Calculated properties

HSEsol gives Si₂SnGe (Cc) (-1% [001] uniaxial strain) an atomic volume of 23.3 Å^3/atom.
vdW-DF-cx gives NbHf₂CN₂ (I4mm) an atomic volume of 11.5 Å^3/atom.
LDA gives ZnHg₂Cd₂Se₅ (Cm) (ε_biax = -0.75% in the (001) plane) an atomic volume of 26.5 Å^3/atom.
r²SCAN predicts that ScCa₂IO₆ (R3) has an atomic volume of 13.2 Å^3/atom.
r²SCAN gives ZnCd₄Te₅ (Imm2) an atomic volume of 33.8 Å^3/atom.
PBEsol predicts that Cd₃Ca (Pm3̄m) has an atomic volume of 23.7 Å^3/atom.
r2SCAN+SOC gives α-tungsten carbide (ε_biax = +3% in the (112̄0) plane) an atomic volume of 10.9 Å^3/atom. Measurements on unstrained WC (P-6m2) find a volume of 10.38 Å³/atom (diffraction).
HISS predicts that Zr8Pt2CuNi (I4/mmm) has an atomic volume of 19.5 Å^3/atom.
PBEsol gives CuLuOS (Cmme) an atomic volume of 15.1 Å^3/atom.
HSE06 gives MoW₂Ta₃ (Cmm2) an atomic volume of 16.7 Å^3/atom.
PBEsol predicts that Y3BiO4Se2 (Amm2) has an atomic volume of 17.4 Å^3/atom.
r²SCAN gives Al₃Cu₂Ni (Cmmm) an atomic volume of 12.4 Å^3/atom.